Relaxed structures from a DFT study of interstitial Fe in ZrO2 (Pca21)

They can include metastable forms and reference structures, such as a clean host or a free molecule. Learned potentials proposed many of the starting structures, and made any amorphous part.

A periodic cell (FeO64Zr32, charge +3, net moment 3 μB), relaxed in DD-RSH-CAM with forces of up to 0.14 eV/Å left:
97
Lattice="10.5722 0 0 5.2861 -10.1442 0 5.2861 0 -10.1948" pbc="T T T"
Zr 18.732 -6.192 -10.16
Zr 16.048 -3.882 -10.188
Zr 10.765 -3.84 -10.167
Zr 13.461 -1.234 -10.155
Zr 10.727 -8.933 -10.103
Zr 16.446 -8.881 -10.14
Zr 8.054 -1.385 -10.107
Fe 13.839 -8.782 -9.964
O 12.418 -9.973 -9.032
O 14.971 -9.936 -9.003
O 12.063 -5.161 -8.887
O 17.363 -5.149 -8.891
O 14.711 -4.971 -8.899
O 9.425 -4.881 -8.886
O 12.294 -0.043 -8.883
O 20.172 -10.071 -8.844
O 13.906 -7.459 -8.629
O 8.72 -7.304 -8.453
O 6.158 -2.678 -8.549
O 16.732 -7.819 -8.399
O 11.366 -2.765 -8.444
O 14.02 -2.296 -8.404
O 8.728 -2.22 -8.4
O 11.309 -7.866 -8.307
Zr 10.396 -6.255 -7.59
Zr 15.745 -6.256 -7.619
Zr 7.802 -3.87 -7.599
Zr 13.046 -3.854 -7.571
Zr 10.449 -1.182 -7.606
Zr 18.44 -8.88 -7.503
Zr 5.115 -1.285 -7.515
Zr 13.016 -8.797 -7.289
O 14.358 -10.051 -6.357
O 6.439 -5.233 -6.355
O 6.417 -0.085 -6.383
O 11.713 -0.119 -6.361
O 9.068 -10.035 -6.261
O 11.736 -5.221 -6.326
O 9.072 -4.927 -6.323
O 14.404 -4.934 -6.342
O 14.9 -7.451 -6.095
O 9.722 -7.367 -5.895
O 7.108 -2.809 -5.92
O 12.435 -2.84 -5.864
O 9.804 -2.264 -5.898
O 17.664 -7.879 -5.827
O 4.49 -2.279 -5.84
O 12.337 -7.854 -5.684
Zr 15.962 -8.957 -5.102
Zr 5.432 -3.905 -5.055
Zr 8.073 -1.237 -5.069
Zr 10.637 -8.963 -4.997
Zr 8.08 -6.266 -5.031
Zr 13.361 -6.199 -5.028
Zr 10.687 -3.88 -5.046
Zr 13.328 -1.243 -5.026
O 14.644 -9.988 -3.806
O 12.007 -5.25 -3.781
O 6.728 -5.209 -3.799
O 9.381 -4.951 -3.784
O 14.652 -4.922 -3.802
O 6.713 -0.184 -3.835
O 11.973 -0.171 -3.841
O 9.335 -10.006 -3.716
O 14.002 -7.311 -3.363
O 8.676 -2.248 -3.356
O 6.02 -7.905 -3.337
O 8.677 -7.333 -3.311
O 6.028 -2.83 -3.315
O 11.32 -2.836 -3.333
O 3.388 -2.244 -3.295
O 11.29 -7.969 -3.231
Zr 7.703 -8.986 -2.63
Zr 13.1 -8.987 -2.594
Zr 5.132 -6.265 -2.513
Zr 10.43 -6.308 -2.497
Zr 7.783 -3.861 -2.546
Zr 13.04 -3.9 -2.548
Zr 5.145 -1.225 -2.51
Zr 10.413 -1.18 -2.515
O 6.515 -5.214 -1.25
O 3.866 -4.883 -1.26
O 9.163 -4.875 -1.264
O 6.517 -0.17 -1.27
O 1.106 -0.093 -1.278
O 14.387 -9.982 -1.23
O 8.936 -9.94 -1.175
O 11.775 -5.252 -1.238
O 12.649 -7.853 -0.833
O 12.457 -2.881 -0.825
O 7.207 -2.841 -0.776
O 4.541 -2.194 -0.753
O 9.852 -2.243 -0.79
O 7.293 -7.864 -0.744
O 9.881 -7.354 -0.694
O 4.658 -7.251 -0.742
Zr 8.079 -6.041 -0.004

A periodic cell (FeO64Zr32, charge +4, net moment 4 μB), relaxed in HSE06 with forces of up to 0.21 eV/Å left:
97
Lattice="10.5722 0 0 5.2861 -10.1442 0 5.2861 0 -10.1948" pbc="T T T"
Zr 10.751 -8.924 -10.152
Zr 18.72 -6.168 -10.188
Zr 13.272 -6.03 -10.17
Zr 10.743 -3.819 -10.177
Zr 8.074 -1.401 -10.171
Zr 13.574 -1.263 -10.125
Zr 16.698 -8.971 -9.979
Fe 13.959 -8.751 -10.03
O 12.704 -9.75 -9.175
O 15.16 -10.02 -9.066
O 15.231 -0.159 -8.969
O 12.003 -5.167 -8.86
O 17.326 -5.174 -8.877
O 14.664 -4.961 -8.911
O 9.39 -4.856 -8.88
O 17.914 -10.076 -8.831
O 13.94 -7.413 -8.612
O 6.203 -2.681 -8.625
O 8.732 -7.326 -8.528
O 11.386 -2.728 -8.478
O 14.068 -2.351 -8.393
O 8.716 -2.196 -8.414
O 11.325 -7.861 -8.328
O 16.745 -7.81 -8.269
Zr 10.365 -6.261 -7.619
Zr 15.703 -6.221 -7.613
Zr 7.78 -3.863 -7.622
Zr 13.018 -3.85 -7.568
Zr 10.441 -1.221 -7.558
Zr 5.169 -1.397 -7.451
Zr 13.048 -8.687 -7.256
Zr 18.482 -8.706 -7.288
O 14.35 -10.038 -6.383
O 6.452 -0.061 -6.441
O 11.71 -0.073 -6.361
O 9.096 -10.093 -6.313
O 6.427 -5.221 -6.325
O 11.701 -5.225 -6.32
O 9.056 -4.93 -6.316
O 14.381 -4.935 -6.343
O 14.783 -7.47 -6.118
O 9.529 -7.483 -6.032
O 6.975 -2.73 -6.017
O 12.338 -2.8 -5.913
O 9.709 -2.283 -5.909
O 4.397 -2.327 -5.785
O 12.217 -7.796 -5.692
O 17.561 -7.83 -5.684
Zr 15.887 -8.963 -5.094
Zr 10.651 -3.881 -5.061
Zr 8.021 -1.219 -5.107
Zr 10.605 -8.997 -5.049
Zr 8.039 -6.21 -4.988
Zr 13.325 -6.193 -5.027
Zr 5.4 -3.905 -5.016
Zr 13.283 -1.237 -5.046
O 6.631 -0.198 -3.86
O 11.894 -0.188 -3.852
O 9.263 -9.981 -3.775
O 14.563 -9.99 -3.826
O 11.94 -5.273 -3.776
O 6.69 -5.207 -3.763
O 9.352 -4.943 -3.784
O 14.595 -4.914 -3.803
O 13.961 -7.319 -3.383
O 11.293 -2.84 -3.36
O 8.633 -2.249 -3.394
O 11.233 -7.989 -3.261
O 5.947 -7.944 -3.278
O 8.658 -7.312 -3.292
O 6.002 -2.83 -3.287
O 3.345 -2.218 -3.289
Zr 7.659 -8.997 -2.659
Zr 13.051 -8.997 -2.604
Zr 10.429 -6.301 -2.553
Zr 13.014 -3.886 -2.57
Zr 5.094 -6.269 -2.505
Zr 7.769 -3.834 -2.503
Zr 5.101 -1.172 -2.517
Zr 10.384 -1.173 -2.546
O 8.923 -10.013 -1.253
O 9.143 -4.999 -1.268
O 3.84 -4.862 -1.269
O 1.116 -0.142 -1.275
O 14.404 -9.955 -1.239
O 11.733 -5.288 -1.232
O 6.469 -5.207 -1.231
O 6.555 -0.214 -1.245
O 12.599 -7.801 -0.903
O 9.833 -2.32 -0.882
O 7.277 -7.852 -0.782
O 12.449 -2.914 -0.844
O 4.528 -2.208 -0.781
O 4.619 -7.23 -0.741
O 7.241 -2.878 -0.727
O 9.841 -7.62 -0.58
Zr 10.744 -3.91 -0.004

A periodic cell (FeO64Zr32, charge +4, net moment 2 μB), relaxed in HSE06 with forces of up to 0.12 eV/Å left:
97
Lattice="10.5722 0 0 5.2861 -10.1442 0 5.2861 0 -10.1948" pbc="T T T"
Zr 18.73 -6.171 -10.183
Zr 10.753 -3.822 -10.183
Zr 8.043 -1.393 -10.162
Zr 10.748 -8.932 -10.122
Zr 16.588 -8.901 -10.056
Zr 13.527 -1.233 -10.124
Fe 13.935 -8.762 -10
O 12.642 -9.795 -9.147
O 15.083 -9.933 -9.043
O 17.788 -10.088 -8.855
O 12.02 -5.176 -8.879
O 17.342 -5.162 -8.886
O 14.673 -4.987 -8.903
O 9.4 -4.851 -8.881
O 15.133 -0.106 -8.927
O 13.92 -7.5 -8.69
O 6.174 -2.682 -8.598
O 8.736 -7.333 -8.533
O 11.365 -2.74 -8.462
O 14.037 -2.341 -8.388
O 8.7 -2.178 -8.41
O 11.324 -7.863 -8.323
O 16.75 -7.791 -8.32
Zr 10.366 -6.261 -7.623
Zr 15.739 -6.221 -7.609
Zr 7.793 -3.855 -7.624
Zr 13.013 -3.862 -7.572
Zr 10.431 -1.194 -7.588
Zr 5.131 -1.384 -7.451
Zr 13.029 -8.731 -7.262
Zr 18.46 -8.745 -7.344
O 14.343 -10.049 -6.366
O 6.428 -0.069 -6.438
O 11.689 -0.086 -6.354
O 9.063 -10.089 -6.282
O 6.436 -5.223 -6.339
O 11.703 -5.234 -6.328
O 9.062 -4.933 -6.317
O 14.392 -4.934 -6.343
O 14.78 -7.48 -6.164
O 9.546 -7.482 -6.029
O 7.006 -2.756 -5.994
O 12.378 -2.837 -5.879
O 9.743 -2.283 -5.929
O 4.423 -2.309 -5.763
O 12.227 -7.812 -5.691
O 17.555 -7.83 -5.737
Zr 15.89 -8.959 -5.094
Zr 10.655 -3.884 -5.057
Zr 8.034 -1.237 -5.1
Zr 10.598 -8.995 -5.034
Zr 8.053 -6.225 -5.007
Zr 13.328 -6.198 -5.033
Zr 5.405 -3.916 -5.03
Zr 13.277 -1.252 -5.02
O 6.654 -0.205 -3.862
O 14.585 -10.002 -3.818
O 11.953 -5.281 -3.776
O 6.699 -5.211 -3.778
O 9.362 -4.962 -3.782
O 14.602 -4.913 -3.803
O 11.908 -0.176 -3.842
O 9.285 -9.995 -3.726
O 13.991 -7.337 -3.413
O 11.302 -2.839 -3.353
O 8.654 -2.267 -3.403
O 11.25 -7.992 -3.259
O 5.977 -7.929 -3.283
O 8.667 -7.33 -3.317
O 6.009 -2.841 -3.293
O 3.348 -2.217 -3.254
Zr 7.671 -8.986 -2.652
Zr 13.067 -9.002 -2.606
Zr 13.012 -3.901 -2.566
Zr 5.102 -6.262 -2.512
Zr 10.429 -6.323 -2.523
Zr 7.78 -3.845 -2.517
Zr 5.136 -1.21 -2.523
Zr 10.39 -1.179 -2.528
O 3.859 -4.857 -1.266
O 9.157 -4.942 -1.27
O 1.127 -0.157 -1.259
O 6.532 -0.187 -1.261
O 14.403 -9.962 -1.238
O 8.92 -9.918 -1.166
O 11.749 -5.281 -1.235
O 6.498 -5.22 -1.246
O 12.637 -7.803 -0.905
O 9.825 -2.299 -0.852
O 7.331 -7.887 -0.753
O 12.443 -2.916 -0.832
O 4.526 -2.173 -0.756
O 4.659 -7.232 -0.746
O 7.218 -2.855 -0.749
O 9.849 -7.5 -0.616
Zr 8.03 -6.037 -0.005
Zr 10.745 -3.903 -0.003

A periodic cell (FeO64Zr32, charge +3, net moment 5 μB), relaxed in HSE06:
97
Lattice="10.5722 0 0 5.2861 -10.1442 0 5.2861 0 -10.1948" pbc="T T T"
Zr 13.316 -6.038 -10.193
Zr 10.751 -3.831 -10.189
Zr 10.749 -8.93 -10.144
Zr 8.079 -1.381 -10.141
Zr 13.524 -1.234 -10.14
Zr 16.622 -8.909 -10.027
Fe 13.918 -8.759 -10.038
O 15.1 -10.029 -9.077
O 12.556 -9.87 -9.097
O 17.796 -10.09 -8.853
O 12.008 -5.183 -8.882
O 17.313 -5.187 -8.891
O 9.382 -4.85 -8.89
O 14.655 -4.918 -8.91
O 15.089 -0.072 -8.94
O 13.927 -7.377 -8.574
O 6.161 -2.709 -8.574
O 8.711 -7.304 -8.511
O 11.365 -2.757 -8.454
O 14.017 -2.305 -8.377
O 8.699 -2.204 -8.381
O 11.306 -7.864 -8.322
O 16.723 -7.827 -8.275
Zr 10.369 -6.247 -7.628
Zr 15.68 -6.227 -7.63
Zr 7.769 -3.881 -7.619
Zr 13.022 -3.861 -7.584
Zr 10.44 -1.205 -7.588
Zr 5.137 -1.347 -7.494
Zr 13.022 -8.735 -7.307
Zr 18.476 -8.746 -7.348
O 14.356 -10.031 -6.395
O 6.444 -0.094 -6.41
O 11.722 -0.106 -6.364
O 9.093 -10.078 -6.316
O 6.431 -5.244 -6.339
O 11.712 -5.245 -6.329
O 9.072 -4.925 -6.322
O 14.386 -4.93 -6.348
O 14.85 -7.443 -6.073
O 9.584 -7.461 -6.016
O 7.054 -2.794 -5.949
O 12.39 -2.849 -5.871
O 9.767 -2.255 -5.876
O 4.45 -2.301 -5.8
O 17.618 -7.874 -5.702
O 12.27 -7.838 -5.692
Zr 15.908 -8.968 -5.112
Zr 10.663 -3.894 -5.052
Zr 8.04 -1.223 -5.106
Zr 13.299 -1.242 -5.056
Zr 10.618 -8.996 -5.047
Zr 8.057 -6.224 -5.004
Zr 13.336 -6.202 -5.03
Zr 5.411 -3.909 -5.029
O 11.906 -0.206 -3.853
O 9.273 -9.985 -3.789
O 14.577 -9.984 -3.835
O 11.957 -5.273 -3.782
O 6.697 -5.222 -3.78
O 9.353 -4.952 -3.782
O 14.61 -4.921 -3.807
O 6.645 -0.209 -3.848
O 13.957 -7.309 -3.357
O 8.634 -2.233 -3.366
O 11.242 -7.995 -3.26
O 5.947 -7.949 -3.305
O 8.653 -7.318 -3.294
O 11.283 -2.858 -3.325
O 5.989 -2.848 -3.275
O 3.349 -2.225 -3.296
Zr 7.662 -9.005 -2.665
Zr 13.059 -9.001 -2.61
Zr 13.018 -3.893 -2.568
Zr 5.111 -6.277 -2.511
Zr 10.417 -6.334 -2.501
Zr 7.761 -3.839 -2.527
Zr 5.092 -1.172 -2.511
Zr 10.385 -1.175 -2.542
O 8.927 -10.034 -1.291
O 14.398 -9.955 -1.251
O 3.86 -4.856 -1.274
O 9.154 -4.929 -1.269
O 1.11 -0.126 -1.284
O 11.765 -5.271 -1.243
O 6.493 -5.206 -1.248
O 6.54 -0.193 -1.245
O 12.632 -7.815 -0.888
O 7.249 -7.842 -0.802
O 12.464 -2.904 -0.82
O 9.847 -2.272 -0.831
O 4.544 -2.205 -0.761
O 4.631 -7.221 -0.732
O 7.237 -2.869 -0.732
O 9.891 -7.452 -0.633
Zr 13.44 -6.161 -0.002
Zr 10.749 -3.899 -0.015

A periodic cell (FeO64Zr32, charge +2, net moment 4 μB), relaxed in HSE06 with forces of up to 0.12 eV/Å left:
97
Lattice="10.5722 0 0 5.2861 -10.1442 0 5.2861 0 -10.1948" pbc="T T T"
Zr 18.712 -6.201 -10.185
Zr 10.754 -3.853 -10.187
Zr 13.473 -1.217 -10.169
Zr 10.741 -8.931 -10.141
Zr 16.385 -8.945 -10.14
Zr 8.124 -1.315 -10.138
Fe 13.836 -8.709 -9.967
O 14.98 -10.068 -8.995
O 12.391 -9.999 -9.008
O 20.176 -10.068 -8.873
O 12.027 -5.207 -8.897
O 17.317 -5.201 -8.897
O 9.389 -4.869 -8.901
O 14.672 -4.907 -8.907
O 12.296 -0.066 -8.889
O 13.917 -7.347 -8.485
O 6.104 -2.754 -8.488
O 16.674 -7.883 -8.368
O 8.686 -7.279 -8.433
O 11.346 -2.82 -8.425
O 13.986 -2.255 -8.37
O 8.694 -2.226 -8.379
O 11.291 -7.883 -8.311
Zr 15.712 -6.256 -7.646
Zr 10.392 -6.236 -7.62
Zr 7.781 -3.885 -7.623
Zr 13.048 -3.873 -7.604
Zr 10.458 -1.216 -7.601
Zr 18.431 -8.884 -7.527
Zr 5.116 -1.278 -7.531
Zr 13 -8.809 -7.331
O 14.385 -10.014 -6.366
O 6.465 -5.258 -6.355
O 14.425 -4.907 -6.354
O 11.751 -0.151 -6.362
O 6.438 -0.118 -6.369
O 9.099 -10.018 -6.305
O 11.764 -5.247 -6.337
O 9.105 -4.902 -6.335
O 14.993 -7.372 -5.978
O 9.762 -7.333 -5.883
O 12.451 -2.863 -5.852
O 7.139 -2.835 -5.886
O 7.152 -7.923 -5.795
O 4.513 -2.251 -5.815
O 9.817 -2.235 -5.841
O 12.38 -7.884 -5.671
Zr 15.979 -8.963 -5.117
Zr 8.082 -6.252 -5.052
Zr 5.448 -3.907 -5.062
Zr 10.704 -3.892 -5.058
Zr 8.074 -1.217 -5.081
Zr 13.334 -1.224 -5.063
Zr 10.646 -8.962 -5.021
Zr 13.383 -6.198 -5.039
O 9.313 -9.985 -3.784
O 14.629 -9.967 -3.819
O 11.993 -5.259 -3.788
O 6.719 -5.23 -3.8
O 9.365 -4.926 -3.795
O 14.647 -4.907 -3.806
O 6.69 -0.189 -3.828
O 11.957 -0.197 -3.835
O 5.986 -7.931 -3.337
O 8.666 -7.303 -3.296
O 13.963 -7.278 -3.309
O 11.298 -2.862 -3.297
O 6.011 -2.849 -3.29
O 3.365 -2.219 -3.291
O 8.654 -2.205 -3.316
O 11.266 -7.981 -3.217
Zr 7.706 -8.983 -2.64
Zr 13.086 -8.981 -2.586
Zr 7.768 -3.85 -2.55
Zr 5.133 -6.273 -2.517
Zr 10.415 -6.295 -2.509
Zr 13.045 -3.89 -2.547
Zr 5.118 -1.184 -2.53
Zr 10.418 -1.17 -2.532
O 9.041 -9.98 -1.275
O 6.506 -5.199 -1.265
O 3.868 -4.875 -1.267
O 9.17 -4.866 -1.277
O 6.556 -0.208 -1.269
O 1.165 -0.125 -1.268
O 14.43 -9.951 -1.244
O 11.784 -5.261 -1.248
O 12.616 -7.88 -0.811
O 7.189 -7.807 -0.842
O 1.928 -2.888 -0.778
O 4.584 -2.2 -0.76
O 9.884 -2.219 -0.771
O 9.861 -7.318 -0.656
O 4.621 -7.234 -0.721
O 7.246 -2.871 -0.733
Zr 8.075 -6.056 -0.026
Zr 10.766 -3.883 -0.003

A periodic cell (FeO64Zr32, charge -2, net moment 2 μB), relaxed in HSE06:
97
Lattice="10.5722 0 0 5.2861 -10.1442 0 5.2861 0 -10.1948" pbc="T T T"
Zr 10.728 -8.933 -10.176
Zr 10.726 -3.888 -10.19
Zr 8.081 -1.207 -10.171
Zr 13.355 -1.172 -10.151
Zr 15.918 -8.842 -10.08
O 11.961 -5.297 -8.961
O 17.286 -5.187 -8.979
O 14.626 -4.874 -8.963
O 14.682 -10.099 -8.896
O 19.919 -9.938 -8.903
O 9.302 -4.851 -8.931
O 6.682 -0.204 -8.942
O 12.002 -0.164 -8.89
O 14.1 -7.578 -8.827
O 11.286 -7.947 -8.358
O 8.58 -7.264 -8.396
O 5.978 -2.855 -8.371
O 11.294 -2.893 -8.391
O 13.941 -2.186 -8.372
O 16.54 -7.948 -8.287
O 8.629 -2.218 -8.349
Zr 7.708 -3.899 -7.655
Zr 13.09 -9.079 -7.621
Zr 18.302 -8.944 -7.63
Zr 10.259 -6.223 -7.631
Zr 13.076 -3.958 -7.613
Zr 5.089 -1.179 -7.637
Zr 10.445 -1.23 -7.627
Fe 12.708 -6.667 -7.528
Zr 15.441 -6.267 -7.526
O 9.148 -9.924 -6.36
O 6.495 -5.248 -6.377
O 11.721 -5.179 -6.379
O 9.089 -4.859 -6.366
O 6.523 -0.217 -6.358
O 11.799 -0.187 -6.351
O 14.473 -9.953 -6.324
O 14.548 -4.642 -6.247
O 7.226 -7.967 -5.79
O 12.466 -7.973 -5.791
O 9.817 -7.239 -5.815
O 7.217 -2.857 -5.801
O 12.489 -2.83 -5.807
O 9.844 -2.178 -5.811
O 4.603 -2.1 -5.772
O 15.212 -7.231 -5.663
Zr 16.041 -8.973 -5.058
Zr 10.738 -8.94 -5.109
Zr 8.037 -6.231 -5.107
Zr 13.438 -6.214 -5.095
Zr 5.48 -3.85 -5.074
Zr 10.726 -3.849 -5.085
Zr 8.087 -1.166 -5.067
Zr 13.396 -1.172 -5.087
O 14.641 -9.958 -3.788
O 9.359 -9.931 -3.788
O 6.701 -5.216 -3.819
O 11.985 -5.202 -3.84
O 9.328 -4.855 -3.849
O 14.652 -4.873 -3.763
O 6.707 -0.158 -3.796
O 12.007 -0.16 -3.805
O 5.988 -7.942 -3.261
O 11.274 -7.917 -3.312
O 8.605 -7.231 -3.299
O 11.265 -2.843 -3.265
O 3.341 -2.175 -3.26
O 8.63 -2.179 -3.268
O 13.91 -7.273 -3.193
O 5.991 -2.823 -3.238
Zr 10.402 -6.222 -2.626
Zr 13.045 -3.874 -2.555
Zr 7.756 -8.929 -2.54
Zr 12.998 -8.934 -2.498
Zr 5.09 -6.269 -2.529
Zr 7.734 -3.853 -2.548
Zr 10.39 -1.164 -2.513
Zr 5.105 -1.14 -2.504
O 6.473 -5.211 -1.299
O 11.762 -5.232 -1.308
O 3.828 -4.878 -1.258
O 9.142 -4.85 -1.312
O 1.169 -0.143 -1.267
O 9.068 -9.957 -1.228
O 14.375 -9.957 -1.245
O 6.416 -0.12 -1.226
O 9.858 -7.254 -0.907
O 7.148 -7.893 -0.796
O 12.445 -7.925 -0.682
O 4.546 -7.249 -0.699
O 1.912 -2.861 -0.742
O 7.202 -2.845 -0.731
O 4.555 -2.208 -0.724
O 9.847 -2.174 -0.717
Zr 8.121 -6.251 -0.088
Zr 13.327 -6.225 -0.008
Zr 10.722 -3.888 -0.004

A periodic cell (FeO64Zr32, charge +4, net moment 2 μB), relaxed in DD-RSH-CAM with forces of up to 0.12 eV/Å left:
97
Lattice="10.5722 0 0 5.2861 -10.1442 0 5.2861 0 -10.1948" pbc="T T T"
Zr 18.732 -6.169 -10.162
Zr 13.316 -6.048 -10.172
Zr 16.034 -3.896 -10.188
Zr 10.759 -3.819 -10.165
Zr 10.737 -8.931 -10.124
Zr 8.026 -1.431 -10.123
Zr 13.518 -1.25 -10.123
Zr 16.615 -8.889 -10.034
Fe 13.928 -8.792 -10.02
O 12.636 -9.807 -9.156
O 15.093 -9.94 -9.069
O 12.055 -5.15 -8.866
O 17.37 -5.116 -8.875
O 14.713 -5.019 -8.905
O 9.431 -4.87 -8.871
O 15.12 -0.092 -8.922
O 17.797 -10.088 -8.847
O 13.918 -7.53 -8.697
O 6.232 -2.609 -8.647
O 8.744 -7.331 -8.515
O 11.395 -2.707 -8.483
O 14.076 -2.374 -8.427
O 8.743 -2.208 -8.418
O 11.329 -7.85 -8.335
O 16.765 -7.769 -8.324
Zr 10.37 -6.27 -7.598
Zr 15.739 -6.228 -7.583
Zr 7.809 -3.848 -7.595
Zr 10.44 -1.185 -7.585
Zr 13.02 -3.844 -7.549
Zr 5.137 -1.374 -7.473
Zr 13.011 -8.741 -7.275
Zr 18.465 -8.749 -7.335
O 14.332 -10.046 -6.372
O 6.414 -0.063 -6.437
O 11.676 -0.061 -6.362
O 9.061 -10.088 -6.266
O 6.416 -5.207 -6.328
O 11.688 -5.212 -6.313
O 9.046 -4.941 -6.307
O 14.367 -4.947 -6.339
O 14.8 -7.471 -6.144
O 9.553 -7.483 -6.017
O 7 -2.743 -6.001
O 12.354 -2.803 -5.902
O 9.732 -2.287 -5.945
O 4.406 -2.334 -5.82
O 12.229 -7.808 -5.713
O 17.562 -7.822 -5.748
Zr 15.892 -8.954 -5.09
Zr 8.036 -1.234 -5.095
Zr 10.603 -8.993 -5.02
Zr 8.048 -6.231 -4.989
Zr 13.321 -6.208 -5.023
Zr 5.396 -3.901 -5.02
Zr 10.647 -3.87 -5.046
Zr 13.287 -1.255 -5.01
O 6.666 -0.19 -3.862
O 14.592 -10.006 -3.817
O 11.962 -5.271 -3.765
O 6.707 -5.198 -3.768
O 9.373 -4.97 -3.776
O 14.613 -4.928 -3.802
O 11.923 -0.17 -3.849
O 9.298 -10.005 -3.71
O 13.991 -7.341 -3.406
O 11.314 -2.828 -3.369
O 8.66 -2.284 -3.421
O 11.263 -7.97 -3.277
O 5.986 -7.913 -3.3
O 8.669 -7.335 -3.317
O 6.015 -2.825 -3.309
O 3.37 -2.248 -3.299
Zr 7.664 -8.989 -2.648
Zr 13.065 -8.999 -2.602
Zr 13.018 -3.903 -2.562
Zr 5.103 -6.264 -2.503
Zr 10.427 -6.321 -2.519
Zr 7.778 -3.849 -2.511
Zr 5.134 -1.215 -2.503
Zr 10.385 -1.183 -2.528
O 9.141 -4.964 -1.258
O 3.842 -4.874 -1.259
O 6.498 -0.163 -1.262
O 1.064 -0.104 -1.286
O 8.845 -9.969 -1.159
O 14.36 -9.991 -1.24
O 11.732 -5.276 -1.219
O 6.489 -5.214 -1.226
O 12.639 -7.796 -0.899
O 12.423 -2.897 -0.87
O 9.813 -2.31 -0.865
O 4.653 -7.248 -0.753
O 7.199 -2.836 -0.779
O 4.502 -2.202 -0.769
O 7.334 -7.89 -0.746
O 9.849 -7.575 -0.633

A periodic cell (FeO64Zr32, charge +4, net moment 4 μB), relaxed in DD-RSH-CAM with forces of up to 0.14 eV/Å left:
97
Lattice="10.5722 0 0 5.2861 -10.1442 0 5.2861 0 -10.1948" pbc="T T T"
Zr 18.721 -6.178 -10.17
Zr 13.265 -6.034 -10.156
Zr 16.032 -3.904 -10.18
Zr 10.744 -3.811 -10.15
Zr 8.069 -1.425 -10.151
Zr 10.75 -8.925 -10.143
Zr 13.58 -1.272 -10.118
Zr 16.711 -8.973 -9.962
Fe 13.956 -8.774 -10.026
O 15.188 -10.042 -9.058
O 12.695 -9.79 -9.148
O 15.248 -0.178 -8.973
O 17.355 -5.148 -8.869
O 14.696 -4.999 -8.912
O 9.42 -4.88 -8.871
O 17.951 -10.058 -8.836
O 12.031 -5.143 -8.846
O 13.944 -7.454 -8.638
O 6.231 -2.656 -8.642
O 8.752 -7.342 -8.533
O 11.411 -2.704 -8.491
O 14.101 -2.384 -8.421
O 8.751 -2.237 -8.437
O 11.339 -7.844 -8.349
O 16.77 -7.783 -8.284
Zr 10.368 -6.27 -7.602
Zr 15.711 -6.231 -7.594
Zr 7.788 -3.856 -7.603
Zr 13.024 -3.837 -7.548
Zr 10.441 -1.23 -7.541
Zr 5.176 -1.397 -7.449
Zr 13.04 -8.696 -7.252
Zr 18.485 -8.697 -7.276
O 14.326 -10.054 -6.373
O 6.426 -0.04 -6.43
O 11.687 -0.046 -6.364
O 9.08 -10.1 -6.298
O 6.396 -5.194 -6.317
O 11.676 -5.197 -6.307
O 14.351 -4.955 -6.337
O 9.029 -4.948 -6.307
O 14.765 -7.487 -6.135
O 9.511 -7.5 -6.042
O 6.954 -2.702 -6.038
O 12.308 -2.761 -5.94
O 9.681 -2.305 -5.928
O 4.37 -2.352 -5.821
O 12.192 -7.768 -5.727
O 17.536 -7.796 -5.711
Zr 15.881 -8.954 -5.087
Zr 8.011 -1.224 -5.09
Zr 10.602 -8.987 -5.032
Zr 8.027 -6.208 -4.97
Zr 13.315 -6.2 -5.016
Zr 5.389 -3.89 -5.003
Zr 10.642 -3.868 -5.048
Zr 13.282 -1.241 -5.035
O 6.647 -0.173 -3.856
O 11.91 -0.167 -3.856
O 9.278 -9.991 -3.754
O 14.58 -10.004 -3.82
O 11.958 -5.258 -3.762
O 9.376 -4.956 -3.782
O 14.613 -4.926 -3.799
O 6.707 -5.182 -3.75
O 13.975 -7.34 -3.408
O 11.312 -2.817 -3.383
O 8.646 -2.268 -3.413
O 11.253 -7.958 -3.287
O 5.966 -7.917 -3.298
O 8.667 -7.325 -3.313
O 6.015 -2.802 -3.309
O 3.361 -2.241 -3.317
Zr 7.66 -8.991 -2.655
Zr 13.056 -8.994 -2.594
Zr 10.435 -6.291 -2.551
Zr 13.022 -3.883 -2.557
Zr 5.092 -6.268 -2.493
Zr 7.771 -3.823 -2.49
Zr 5.104 -1.176 -2.503
Zr 10.389 -1.174 -2.538
O 9.115 -5.017 -1.27
O 3.815 -4.883 -1.263
O 6.53 -0.197 -1.252
O 1.085 -0.11 -1.289
O 8.888 -10.03 -1.236
O 14.382 -9.98 -1.241
O 11.711 -5.273 -1.221
O 6.45 -5.196 -1.213
O 12.598 -7.792 -0.907
O 12.426 -2.892 -0.868
O 9.819 -2.341 -0.898
O 7.286 -7.847 -0.785
O 4.609 -7.255 -0.764
O 4.508 -2.234 -0.801
O 7.223 -2.857 -0.747
O 9.882 -7.638 -0.587
